First-principles data

When Ca₂BN₂H [Pnma] is calculated with an estimate of Ce³⁺'s light (PBEsol ΔSCF and a learned potential's force constants), the estimated Stokes shift of Ce³⁺ is 0.47 eV and the estimated width of each of Ce³⁺'s two emission bands at 300 K is 329 meV.